Within DFT-HSE06, lanthanum gallium silicide (LaGa2Si2) in P-3m1, No. 164 is found to have a DOS within ~0.2 eV of EF of 0.293 states/eV per atom.
intermetallic CuAu2Zn3 in P4/mmm, No. 123 was studied in r2SCAN+rVV10, where its DOS within ~0.2 eV of EF equals 0.226 states/eV per atom.
Nb8Mn in I4/mmm was studied in DFT-PBEsol, where its DOS within ~0.2 eV of EF equals 1.157 states/eV per atom, its VRH shear modulus G equals 31.71 GPa, its polycrystalline Young's modulus (Hill) equals 90.13 GPa, its elastic stiffness c11 equals 277.8 GPa, its elastic stiffness c12 equals 140.8 GPa and its elastic stiffness c13 equals 149.9 GPa.
Within AM05, intermetallic Sc3RuGa2Al3 in P-62m, No. 189 is found to have a DOS within ~0.2 eV of EF of 0.540 states/eV per atom.
Within DFT-r2SCAN, TaSiP in P4/nmm, No. 129 is found to have a DOS within ~0.2 eV of EF of 0.217 states/eV per atom.
Within revTPSS, intermetallic W2IrRu in P4/mmm, No. 123 is found to have a DOS within ~0.2 eV of EF of 0.746 states/eV per atom and an average electron speed at the Fermi level of 5.666 10⁵ m/s.
Within DFT-r2SCAN, V3Cu2 in I4/mmm is found to have a DOS within ~0.2 eV of EF of 0.701 states/eV per atom.
Nb3W2Mo in P2/m (+2.25% uniaxial strain along [001]) was studied in DFT-PBEsol, where its DOS within ~0.2 eV of EF equals 0.608 states/eV per atom, its elastic strain energy equals 5.469 meV/atom and its uniaxial stress (tension positive) equals 4.460 GPa.
intermetallic BaAl2Zn2 in I4/mmm, No. 139 was studied in DFT-r2SCAN, where its DOS within ~0.2 eV of EF equals 0.383 states/eV per atom, its VRH shear modulus G equals 38.30 GPa, its polycrystalline Young's modulus (Hill) equals 92.56 GPa, its elastic stiffness c11 equals 111.7 GPa, its elastic stiffness c12 equals 8.38 GPa and its elastic stiffness c13 equals 39.04 GPa.
Within r2SCAN+rVV10, mercury tin selenide (HgSnSe) in Cmme, No. 67 (+2% biaxial strain in (001), no Poisson relaxation) is found to have a DOS within ~0.2 eV of EF of 0.112 states/eV per atom and an average in-plane normal stress (+ tensile, − compressive) of 2.075 GPa.
tantalum iridium silicide (TaIrSi2) in Pmc2_1, No. 26 was studied in MS2, where its DOS within ~0.2 eV of EF equals 0.304 states/eV per atom.
intermetallic W3Co in Pm-3n, No. 223 was studied in DFT-r2SCAN, where its DOS within ~0.2 eV of EF equals 0.845 states/eV per atom, its spin polarization around the Fermi energy equals -25.23 % and its max. atomic spin moment ms equals 1.653 μ_B.
Ti2CuZn in I4/mmm was studied in DFT-PBEsol, where its DOS within ~0.2 eV of EF equals 1.190 states/eV per atom, its average electron speed at the Fermi level equals 3.457 10⁵ m/s, its elastic stiffness c11 equals 167.1 GPa, its elastic stiffness c12 equals 90.06 GPa, its elastic stiffness c13 equals 119.5 GPa and its elastic stiffness c33 equals 186.3 GPa.
lanthanum magnesium germanide (LaMg4Ge3) in P4/mmm, No. 123 was studied in DFT-PBEsol, where its DOS within ~0.2 eV of EF equals 0.333 states/eV per atom, its VRH shear modulus G equals 31.76 GPa, its polycrystalline Young's modulus (Hill) equals 80.95 GPa, its elastic stiffness c11 equals 117.9 GPa, its elastic stiffness c12 equals 23.06 GPa and its elastic stiffness c13 equals 40.44 GPa.
intermetallic Ti4TaCo3 in P4/mmm, No. 123 (uniaxially strained by +1.6% along [110]) was studied in optB86b-vdW, where its DOS within ~0.2 eV of EF equals 1.036 states/eV per atom, its elastic strain energy equals 1.371 meV/atom and its uniaxial stress (tension positive) equals 2.149 GPa.
Within BLYP, Mn3ZnC in Pm-3m (+1.2% biaxial strain in the (110) plane) is found to have a DOS within ~0.2 eV of EF of 0.651 states/eV per atom, a spin polarization around the Fermi energy of -57.55 % and a max. atomic spin moment ms of 2.524 μ_B. Measurements on unstrained Mn3ZnC (Pm-3m) find an ordered moment of 1.3 μB (powder, for Mn, 295 K, neutron diffraction).
Within DFT-PBEsol, platinum palladium silicide (Pt3PdSi2) in C222, No. 21 is found to have a DOS within ~0.2 eV of EF of 0.303 states/eV per atom, a VRH shear modulus G of 65.89 GPa, a polycrystalline Young's modulus (Hill) of 179.6 GPa, a ħω_p (directional average) of 6.994 eV, a directionally averaged resistivity–mean free path product of 10.58 10⁻¹⁶ Ω m² and a Poisson's ratio (Hill) of 0.363.
CaPd2Sn in R-3m was studied in DFT (LDA), where its DOS within ~0.2 eV of EF equals 0.506 states/eV per atom and its average electron speed at the Fermi level equals 6.958 10⁵ m/s.
Y4Ru3Pd in P4/mmm was studied in DFT (LDA), where its DOS within ~0.2 eV of EF equals 0.474 states/eV per atom.
Within HISS+SOC, intermetallic Mg2AuIn in P4/mmm, No. 123 is found to have a DOS within ~0.2 eV of EF of 0.277 states/eV per atom and an average electron speed at the Fermi level of 12.87 10⁵ m/s.
Within r2SCAN+SOC, intermetallic Zr3Mo2 in R-3m, No. 166 (constrained to the Ti3Mo2 lattice) is found to have a DOS within ~0.2 eV of EF of 0.992 states/eV per atom.
WNi in Pmma was studied in DFT-r2SCAN, where its DOS within ~0.2 eV of EF equals 0.767 states/eV per atom and its average electron speed at the Fermi level equals 3.638 10⁵ m/s.
Within HISS, Sc2CoPd in P4/mmm is found to have a DOS within ~0.2 eV of EF of 0.342 states/eV per atom, a spin polarization around the Fermi energy of 31.59 % and a max. atomic spin moment ms of 1.689 μ_B.
Within DFT-PBEsol, Sc2AgAl in Cmcm is found to have a DOS within ~0.2 eV of EF of 0.740 states/eV per atom.
Hf3NbCN3 in Immm, No. 71 (constrained to the Hf3ZrCN3 lattice) was studied in r2SCAN+SOC, where its DOS within ~0.2 eV of EF equals 0.285 states/eV per atom.
intermetallic ZrTaRu2 in P4/mmm, No. 123 was studied in r2SCAN+SOC, where its DOS within ~0.2 eV of EF equals 0.781 states/eV per atom and its average electron speed at the Fermi level equals 3.867 10⁵ m/s.
Within DFT-PBEsol, Sc4BSe3 in Cmmm, No. 65 is found to have a DOS within ~0.2 eV of EF of 0.292 states/eV per atom, a VRH shear modulus G of 62.00 GPa, a polycrystalline Young's modulus (Hill) of 152.2 GPa, a Poisson's ratio (Hill) of 0.227, a longitudinal acoustic velocity (polycrystalline average) of 6.046 km s⁻¹ and a vt (polycrystal) of 3.591 km s⁻¹.
intermetallic ScZrRuFe in F-43m, No. 216 was studied in DFT-r2SCAN, where its DOS within ~0.2 eV of EF equals 0.533 states/eV per atom and its average electron speed at the Fermi level equals 5.289 10⁵ m/s.
Within HISS, cubic BaFeO3 in Pm-3m, No. 221 (under biaxial strain of -1.2% in the (111) plane) is found to have a DOS within ~0.2 eV of EF of 0.084 states/eV per atom, a spin polarization around the Fermi energy of 100 %, a max. atomic spin moment ms of 3.823 μ_B, an elastic strain energy of 4.306 meV/atom and an average in-plane normal stress (+ tensile, − compressive) of -4.814 GPa.
CoPdNi4 in Cmmm (+2.25% biaxial strain in the (001) plane) was studied in r2SCAN+rVV10, where its DOS within ~0.2 eV of EF equals 1.053 states/eV per atom, its spin polarization around the Fermi energy equals -71.12 % and its max. atomic spin moment ms equals 2.125 μ_B.
calcium scandium copper silicide (CaScCu2Si2) in P-3m1, No. 164 was studied in DFT-r2SCAN, where its DOS within ~0.2 eV of EF equals 0.394 states/eV per atom.
TaSi2C3 in P3m1, No. 156 (uniaxially strained by +1% along [0001]) was studied in AM05, where its DOS within ~0.2 eV of EF equals 0.408 states/eV per atom, its elastic strain energy equals 1.503 meV/atom and its uniaxial stress (tension positive) equals 3.957 GPa.